LDA run on Sb2STe2 (space group R3m, No. 160) (remark: doubtful) finished: average electron effective mass = 0.10 mₑ
HSE06@PBE run on chalcopyrite MgSnAs2 (space group I-42d), (110) surface, 6.5 Å film finished: electron affinity χ = 4.44 eV
LDA run on SnBiSbTe4 (space group R3m, No. 160), two-dimensional crystal, 2-layer finished: computed E_gap = 0.34 eV
PET-OMat-S (machine-learned potential) run on antifluorite diberyllium boride finished: cell volume per atom = 8.0 Å³ per atom; vs experiment: volume = 8.49 Å³/atom (diffraction)